{"compound": "ordered BiSeI0.5Br0.5", "space_group": "Pm, monoclinic", "method": "LDA", "remark": "without LO-TO splitting", "maximum zone-center phonon frequency (no LO-TO splitting) [1/cm]": 180}
{"compound": "Ru-Ti compound RuTi2", "space_group": "I4/mmm, tetragonal", "method": "PET-OMAD-S (machine-learned potential)", "remark": "without LO-TO splitting", "maximum zone-center phonon frequency (no LO-TO splitting) [1/cm]": 342}
{"compound": "MoTa2V3C3", "space_group": "P3m1", "method": "PET-OMat-S (machine-learned potential)", "remark": "without LO-TO splitting", "maximum zone-center phonon frequency (no LO-TO splitting) [1/cm]": 641}
{"compound": "Cu-Al compound Cu2Al", "space_group": "Cmc21, orthorhombic", "method": "HSE", "remark": "without LO-TO splitting", "maximum zone-center phonon frequency (no LO-TO splitting) [1/cm]": 316}
{"compound": "InAl4P5", "space_group": "R3m", "method": "GFN1-xTB (tight binding)", "remark": "without LO-TO splitting", "maximum zone-center phonon frequency (no LO-TO splitting) [1/cm]": 409}
{"compound": "sodium iron oxide (NaFeO3)", "space_group": "R-3, rhombohedral", "method": "r²SCAN", "remark": "without LO-TO splitting", "maximum zone-center phonon frequency (no LO-TO splitting) [1/cm]": 673}
{"compound": "InGeGaTe3", "space_group": "I4mm, tetragonal", "method": "r²SCAN", "remark": "without LO-TO splitting", "maximum zone-center phonon frequency (no LO-TO splitting) [1/cm]": 158}
{"compound": "In3Al2Sb3As2", "space_group": "R3m", "system": "at 1.5 GPa", "method": "GGA-PBEsol", "remark": "without LO-TO splitting", "maximum zone-center phonon frequency (no LO-TO splitting) [1/cm]": 351}
{"compound": "yttrium boride (Y5B)", "space_group": "R-3m, rhombohedral", "method": "GGA-PBEsol", "remark": "without LO-TO splitting", "maximum zone-center phonon frequency (no LO-TO splitting) [1/cm]": 430}
{"compound": "BeMn4Se2Te3", "space_group": "Cm, monoclinic", "method": "GGA-PBEsol", "remark": "not the ground state; without LO-TO splitting", "maximum zone-center phonon frequency (no LO-TO splitting) [1/cm]": 463}
{"compound": "sphalerite (ZnS)", "expt.": "highest zone-centre phonon 277 cm⁻¹ (Raman scattering at room temperature)", "method": "PET-MAD-S 1.6 (machine-learned potential)", "remark": "without LO-TO splitting", "maximum zone-center phonon frequency (no LO-TO splitting) [1/cm]": 277}
{"compound": "ordered K0.5Rb0.5NaS", "space_group": "P4mm, tetragonal", "method": "PET-OMAD-S+D3(BJ) (machine-learned potential)", "remark": "without LO-TO splitting", "maximum zone-center phonon frequency (no LO-TO splitting) [1/cm]": 246}
{"compound": "A15 Nb3Au", "method": "r²SCAN", "remark": "without LO-TO splitting", "maximum zone-center phonon frequency (no LO-TO splitting) [1/cm]": 215}
{"compound": "ordered Hg0.4Zn0.6S0.4Te0.6", "space_group": "R3m, rhombohedral", "system": "[1-100], [11-20] shear strain component = +4.5%", "method": "GGA-PBEsol", "remark": "doubtful: differences from other cells or methods may come from unequal k-meshes, smearings or other settings; without LO-TO splitting", "maximum zone-center phonon frequency (no LO-TO splitting) [1/cm]": 308}
{"compound": "Au-Sn-In compound AuSn2In", "space_group": "P4/mmm, tetragonal", "method": "LDA", "remark": "without LO-TO splitting", "maximum zone-center phonon frequency (no LO-TO splitting) [1/cm]": 137}
{"compound": "AuInTe2", "space_group": "I-42d", "system": "on the lattice of AgInTe2", "method": "PET-OMat-S (machine-learned potential)", "remark": "without LO-TO splitting", "maximum zone-center phonon frequency (no LO-TO splitting) [1/cm]": 145}
{"compound": "MoRh2Cu", "space_group": "I4/mmm", "method": "HSE", "remark": "without LO-TO splitting", "maximum zone-center phonon frequency (no LO-TO splitting) [1/cm]": 232}
{"compound": "potassium thallium indium bromide (KTl2InBr4)", "space_group": "P2/m, monoclinic", "system": "(100) biaxial strain, ε_∥ = -2.4%, ε_⊥ = 0", "method": "r²SCAN", "remark": "without LO-TO splitting", "maximum zone-center phonon frequency (no LO-TO splitting) [1/cm]": 132}
{"compound": "ZnSbS3", "space_group": "C2/m, monoclinic", "method": "rVV10", "remark": "without LO-TO splitting", "maximum zone-center phonon frequency (no LO-TO splitting) [1/cm]": 309}
{"compound": "In2AlGaNAs3", "space_group": "Cm, monoclinic", "method": "SevenNet-0+D3(BJ) (machine-learned potential)", "remark": "without LO-TO splitting", "maximum zone-center phonon frequency (no LO-TO splitting) [1/cm]": 553}
{"compound": "Y2Sc2O", "space_group": "P4/mmm", "method": "GGA-PBEsol", "remark": "without LO-TO splitting", "maximum zone-center phonon frequency (no LO-TO splitting) [1/cm]": 428}
{"compound": "ordered CuS0.5Te0.5", "space_group": "I-42d, tetragonal", "method": "LDA", "remark": "doubtful: it relaxed to a cell whose proportions differ from the given one's by over 8%; without LO-TO splitting", "maximum zone-center phonon frequency (no LO-TO splitting) [1/cm]": 382}
{"compound": "actinium oxide (Ac2O3)", "space_group": "P-3m1, trigonal", "system": "external pressure of 4 GPa", "method": "HSE", "remark": "without LO-TO splitting", "maximum zone-center phonon frequency (no LO-TO splitting) [1/cm]": 438}
{"compound": "GaBP2", "space_group": "P-4m2, tetragonal", "method": "WC", "remark": "without LO-TO splitting", "maximum zone-center phonon frequency (no LO-TO splitting) [1/cm]": 670}
{"compound": "HfSn3Zr4N2", "space_group": "Fmmm", "system": "on the lattice of HfTi3Zr4N2", "method": "MACE-MPA-0 (machine-learned potential)", "remark": "without LO-TO splitting", "maximum zone-center phonon frequency (no LO-TO splitting) [1/cm]": 612}
{"compound": "SnPbGe4", "space_group": "Imm2", "system": "+2.25% shear strain between [010] and [100]", "method": "HSE", "remark": "without LO-TO splitting", "maximum zone-center phonon frequency (no LO-TO splitting) [1/cm]": 278}
{"compound": "Sn3Si2Ge", "space_group": "Imm2, orthorhombic", "system": "(001) biaxial strain, ε_∥ = -1.5%, ε_⊥ = 0", "method": "HSE", "remark": "without LO-TO splitting", "maximum zone-center phonon frequency (no LO-TO splitting) [1/cm]": 406}
{"compound": "Pb2TeBr2", "space_group": "R-3m", "method": "r2SCAN+rVV10", "remark": "without LO-TO splitting", "maximum zone-center phonon frequency (no LO-TO splitting) [1/cm]": 133}
{"compound": "CoC2N2S2", "space_group": "C2/m", "method": "rVV10", "remark": "doubtful; without LO-TO splitting", "maximum zone-center phonon frequency (no LO-TO splitting) [1/cm]": 2112}
{"compound": "Hf3S2SeTe3", "space_group": "R3", "system": "-2% biaxial strain in the (0001) plane", "method": "rVV10", "remark": "without LO-TO splitting", "maximum zone-center phonon frequency (no LO-TO splitting) [1/cm]": 278}
{"compound": "NaBiSTe", "space_group": "R3m, rhombohedral", "method": "HSE", "remark": "without LO-TO splitting", "maximum zone-center phonon frequency (no LO-TO splitting) [1/cm]": 204}
{"compound": "lithium indium carbide (LiInC)", "space_group": "F-43m, cubic", "method": "GGA-PBEsol", "remark": "without LO-TO splitting", "maximum zone-center phonon frequency (no LO-TO splitting) [1/cm]": 411}